Simulation summary

PBE+D3(BJ) run on Sb4Se3SI4 (space group Pm), -1% uniaxial strain along [100] finished: cell length a = 8.501 Å, unit-cell edge length b = 4.100 Å, lattice parameter c = 10.36 Å, mass density = 5.809 g/cm3, average distance from each atom to its closest neighbor = 2.793 Å, d_min(Se–first shell) = 2.641 Å
GGA-PBE run on InVC2 (space group P3m1), -1% uniaxial strain along [0001] finished: cell length a = 3.515 Å, lattice parameter c = 10.44 Å, mass density = 5.645 g/cm3, average distance from each atom to its closest neighbor = 1.995 Å, d_min(C–first shell) = 1.829 Å, maximum first-shell bond length around carbon = 2.212 Å
PBE+U run on Li2FeHfF8 (space group I-4) finished: cell length a = 5.067 Å, lattice parameter c = 10.26 Å
GGA-PBEsol run on CoO (space group R3m), -2% biaxial strain in the (0001) plane finished: cell length a = 3.076 Å, lattice parameter c = 7.604 Å, mass density = 5.989 g/cm3, average distance from each atom to its closest neighbor = 1.858 Å, d_min(Co–first shell) = 1.858 Å, maximum first-shell bond length around cobalt = 1.901 Å [measured: unstrained CoO (cubic, Fm-3m): density = 6.45 g/cm³ (298 K)]
GGA-PBE run on SrPbTi2O6 (space group Pmm2) finished: cell length a = 3.821 Å, unit-cell edge length b = 7.679 Å, lattice parameter c = 4.722 Å, mass density = 5.831 g/cm3, average distance from each atom to its closest neighbor = 1.997 Å
GGA-PBE run on PtNiGe (space group Pm), +0.8% biaxial strain in the (010) plane finished: cell length a = 6.549 Å, unit-cell edge length b = 3.580 Å, lattice parameter c = 7.400 Å, mass density = 12.50 g/cm3, average distance from each atom to its closest neighbor = 2.401 Å, d_min(Ge–first shell) = 2.296 Å
GGA-PBE run on In6PAs3Sb2 (space group P3m1), -1.2% biaxial strain in the (0001) plane finished: cell length a = 4.387 Å, lattice parameter c = 21.95 Å, mass density = 5.393 g/cm3, average distance from each atom to its closest neighbor = 2.680 Å, d_min(As–first shell) = 2.673 Å, maximum first-shell bond length around arsenic = 2.681 Å
PBE+D3(BJ) run on orthorhombic SiS2, at 4 GPa finished: cell length a = 5.151 Å, unit-cell edge length b = 8.620 Å, lattice parameter c = 5.411 Å, mass density = 2.549 g/cm3, average distance from each atom to its closest neighbor = 2.124 Å, d_min(Si–first shell) = 2.124 Å [measured: SiS2 (Ibam): a = 5.564 Å (structure determination, on the paper's own axes); SiS2 (orthorhombic, Ibam) at ambient pressure: density = 2.02 g/cm³]
GGA-PBEsol run on CaFeF4 (space group I4/mcm), +1.2% biaxial strain in the (001) plane finished: cell length a = 5.399 Å, lattice parameter c = 10.55 Å, mass density = 3.713 g/cm3, average distance from each atom to its closest neighbor = 2.056 Å, d_min(Fe–first shell) = 1.998 Å, maximum first-shell bond length around iron = 1.998 Å
PBE+U run on NaAlV3O8 (space group Cm) finished: cell length a = 12.24 Å, unit-cell edge length b = 3.810 Å, lattice parameter c = 6.390 Å, β (conventional cell) = 107.7 deg
GGA-PBE run on In4NPAs2 (space group Cm), +1% biaxial strain in the (001) plane finished: cell length a = 13.81 Å, unit-cell edge length b = 4.169 Å, lattice parameter c = 7.118 Å, mass density = 5.404 g/cm3, average distance from each atom to its closest neighbor = 2.417 Å, d_min(In–first shell) = 2.204 Å
GGA-PBEsol run on NdZn2Si2 (space group I4/mmm), at 2 GPa finished: cell length a = 4.037 Å, lattice parameter c = 10.38 Å, mass density = 6.505 g/cm3, average distance from each atom to its closest neighbor = 2.539 Å, d_min(Zn–first shell) = 2.472 Å, maximum first-shell bond length around zinc = 2.472 Å
GGA-PBEsol run on ordered NbAs0.25P0.75 (space group C2), -2% biaxial strain in the (010) plane finished: cell length a = 4.643 Å, unit-cell edge length b = 11.60 Å, lattice parameter c = 4.643 Å, mass density = 7.168 g/cm3, average distance from each atom to its closest neighbor = 2.506 Å, d_min(Nb–first shell) = 2.495 Å
rev-vdW-DF2 run on CdSiAsCl (space group P3m1), at 4 GPa finished: cell length a = 4.026 Å, lattice parameter c = 13.35 Å, mass density = 4.446 g/cm3, average distance from each atom to its closest neighbor = 2.478 Å, d_min(Cl–first shell) = 2.329 Å, maximum first-shell bond length around chlorine = 2.711 Å
GGA-PBEsol run on FeAlO3 (space group R32), at 6 GPa finished: cell length a = 4.843 Å, lattice parameter c = 13.18 Å, mass density = 4.869 g/cm3, average distance from each atom to its closest neighbor = 1.868 Å, d_min(O–first shell) = 1.839 Å, maximum first-shell bond length around oxygen = 1.982 Å
GGA-PBEsol run on SnSi7C5Ge3 (space group Pm), +0.75% biaxial strain in the (010) plane finished: cell length a = 6.177 Å, unit-cell edge length b = 3.159 Å, lattice parameter c = 11.54 Å, mass density = 4.465 g/cm3, average distance from each atom to its closest neighbor = 2.018 Å, d_min(Ge–first shell) = 2.281 Å